Calculated properties

With HSE03, we obtain for CsPbBrCl2 in P4/mmm a theoretical bandgap of 2.37 eV. Experiment gives CsPbBrCl2 (alloy, Pnma) a band gap of 2.88 eV.
Calculations on C-site N (N_C) in 3C-silicon carbide (with 12.5% nitrogen) with PBEsol yield a theoretical largest energy gap near the Fermi level of 0.722 eV and a theoretical electronic gap between occupied and empty levels of 0.000 eV. As measured, undoped SiC (3C, F-43m) has a band gap of 2.2 eV (298 K).